{"formula": "ZrSiS", "sg": "P4/nmm", "case": "+0.8% biaxial strain in the (110) plane", "xc": "PBEsol", "a-axis lattice constant [angstrom]": 3.524, "c [angstrom]": 8.106, "mass density [g/cm^3]": 4.995, "average nearest-neighbor distance [angstrom]": 2.580, "shortest S–neighbor distance in the first coordination shell [angstrom]": 2.632, "first-shell S bond distance (max.) [angstrom]": 2.847, "measured": "unstrained ZrSiS (tetragonal PbFCl type, P4/nmm): a = 3.545, c = 8.058 Å (single crystal, 293 K, single-crystal X-ray diffraction); unstrained ZrSiS (tetragonal, P4/nmm): density = 4.96 g/cm³ (calculated from X-ray cell)"}
{"formula": "Co2PdNi", "sg": "Cmmm", "xc": "PBEsol", "a-axis lattice constant [angstrom]": 5.017, "b [angstrom]": 7.280, "c [angstrom]": 2.540, "mass density [g/cm^3]": 10.13, "average nearest-neighbor distance [angstrom]": 2.508}
{"formula": "ZrSiO4", "sg": "No. 65", "case": "at 6 GPa", "xc": "r2SCAN", "a-axis lattice constant [angstrom]": 6.314, "b [angstrom]": 6.499, "c [angstrom]": 2.948, "mass density [g/cm^3]": 5.033, "average nearest-neighbor distance [angstrom]": 1.835, "mean distance d_avg of the 6 nearest atoms from the Zr site [angstrom]": 2.062, "measured": "ZrSiO4 (phase not stated) at ambient pressure: density = 4.56 g/cm³ (theoretical density)"}
{"formula": "Li2CuTeS3I", "sg": "No. 8", "case": "-1% biaxial strain in the (010) plane", "xc": "PBE", "a-axis lattice constant [angstrom]": 8.698, "b [angstrom]": 7.659, "mass density [g/cm^3]": 3.724, "average nearest-neighbor distance [angstrom]": 2.412, "shortest Li–neighbor distance in the first coordination shell [angstrom]": 2.477, "first-shell Li bond distance (max.) [angstrom]": 2.662}
{"formula": "Li8HfO6", "sg": "R-3", "case": "at 9 GPa", "xc": "PBEsol", "a-axis lattice constant [angstrom]": 5.303, "c [angstrom]": 14.98, "mass density [g/cm^3]": 4.505, "average nearest-neighbor distance [angstrom]": 1.875}
{"formula": "ordered SrHf0.5Ti0.5O3", "sg": "No. 123", "xc": "PBE", "a-axis lattice constant [angstrom]": 4.059, "c [angstrom]": 8.049, "mass density [g/cm^3]": 6.230, "average nearest-neighbor distance [angstrom]": 2.153}
{"formula": "orthorhombic Ag2Se", "xc": "r2SCAN", "a-axis lattice constant [angstrom]": 4.450, "b [angstrom]": 7.067, "c [angstrom]": 7.673, "mass density [g/cm^3]": 8.113, "average nearest-neighbor distance [angstrom]": 2.657, "shortest Ag–neighbor distance in the first coordination shell [angstrom]": 2.648, "measured": "a = 4.336, b = 7.07, c = 7.774 Å (290 K, diffraction, on the paper's own axes), density = 8.237 g/cm³ (orthorhombic, 293 K, X-ray diffraction)"}
{"formula": "CrFeHgZn", "sg": "No. 99", "case": "at 4 GPa", "xc": "PBEsol", "remark": "not the ground state", "a-axis lattice constant [angstrom]": 3.078, "c [angstrom]": 6.009, "mass density [g/cm^3]": 10.91, "average nearest-neighbor distance [angstrom]": 2.587, "shortest Fe–neighbor distance in the first coordination shell [angstrom]": 2.516, "first-shell Fe bond distance (max.) [angstrom]": 2.735}